Formula & Space group & Case & Theory & Remark & Result & experimental value \\
\hline
cubic Lu3InC & Pm-3m, no. 221 & - & PBEsol & without LO-TO splitting & highest zone-center phonon 381 cm⁻¹ & - \\
Rh2AlIn & P-3m1 & - & MACE-MPA-0 (machine-learned potential) & - & formation energy -0.73 eV per atom & - \\
rhombohedral HfSiC2 & R3m, no. 160 & uniaxial strain ∥ [0001]: +2.25% & r²SCAN & - & onset of strong absorption (10 per μm) 2.006 eV; reflectance at 589 nm 35.49 %; refractive index at 589 nm 3.844; extinction coefficient at 589 nm 0.609; refractive index at 193 nm 2.676; extinction coefficient at 193 nm 2.067 & - \\
orthorhombic Cr4Cu2CN & Pmm2, no. 25 & uniaxial strain ∥ [001]: +0.75% & PET-OMat-S (machine-learned potential) & - & volume 10.9 Å³ per atom & - \\
LaOH & R-3m & - & GAM & - & bulk modulus 79 GPa & - \\
Li3CrH6 & C2/m & - & r²SCAN & - & mean distance from the Cr site to its 6 nearest neighbours 1.705 Å & - \\
tetragonal Ba2RuCdN & P4/mmm, no. 123 & - & LDA & - & density of states within about 0.2 eV of the Fermi level 0.550 states/eV per atom & - \\
MgHg3Se3Te & P3m1 & +3% biaxial strain in the (11-20) plane, other dimensions held & HSE12 & - & theoretical band gap 0.00 eV & - \\
cubic MnCo2Zn & Fm-3m, no. 225 & - & PBEsol & - & bulk modulus 215 GPa & - \\
hexagonal V4C2InSn & P-6m2, no. 187 & same cell size and shape as V4C2SnGe & MACE-MPA-0 (machine-learned potential) & - & bulk modulus 216 GPa & - \\
tetragonal TiAu2 & I4/mmm, no. 139 & under +1.2% shear between [100] and [001] & r²SCAN & - & magnetic moment 0.19 μB per atom & - \\
NbTiIr6 & P-6m2 & - & r²SCAN & - & formation energy -0.72 eV per atom & - \\
Co6PtNi & C2/m & - & PBEsol & - & shortest distance from Ni to its first shell of neighbours 2.432 Å; longest distance from Ni to its first shell of neighbours 2.499 Å & - \\
BaPtZnGa2 & I-4m2 & - & r²SCAN & - & lattice constant a 4.550 Å; lattice constant c 10.56 Å; density 8.162 g/cm³; mean distance to the nearest neighbour 2.747 Å & - \\
tetragonal Cs4CrS4 & I-42m, no. 121 & - & PBEsol & - & magnetic moment 0.22 μB per atom & - \\
monoclinic HfVO4 & C2/m, no. 12 & - & PBEsol & doubtful: the gap is so narrow that the bands may be inverted & electron effective mass 2.47 electron masses & - \\
NiAs-type magnesium telluride & - & uniaxial strain ∥ [1-100]: -0.5% & PBEsol & - & volume 25.7 Å³ per atom & unstrained MgTe (P63mc): volume 32.42 Å³/atom (diffraction) \\
LiNbO3-type zinc metagermanate & - & biaxial ε∥ = -1.6%, (11-20) plane & LDA & - & volume 9.3 Å³ per atom & - \\
orthorhombic Pt2CuAl & Pmmm, no. 47 & - & SevenNet-0 (machine-learned potential) & - & elastic Debye temperature 215.5 K & - \\
tetragonal Ta3Ni4 & I4/mmm, no. 139 & uniaxial strain ∥ [100]: +1% & r²SCAN & - & volume 13.7 Å³ per atom & - \\
monoclinic WZrSiGe3 & C2, no. 5 & - & PBEsol & - & formation energy -0.32 eV per atom & - \\
monoclinic Sr4PbSnS6 & C2/m, no. 12 & - & PBEsol & - & volume 26.2 Å³ per atom & - \\
orthorhombic PdZn & Pmmn, no. 59 & - & r²SCAN & - & density of states within about 0.2 eV of the Fermi level 0.297 states/eV per atom; mean Fermi velocity 9.095 10⁵ m/s; shear modulus (Hill average) 31.05 GPa; Young's modulus (Hill average) 86.75 GPa; Poisson's ratio (Hill average) 0.397; longitudinal speed of sound in a polycrystal 4.266 km/s & - \\
monoclinic TlNbOBr4 & C2, no. 5 & biaxial ε∥ = -0.8%, (010) plane & r2SCAN+rVV10 & - & theoretical band gap 1.28 eV & - \\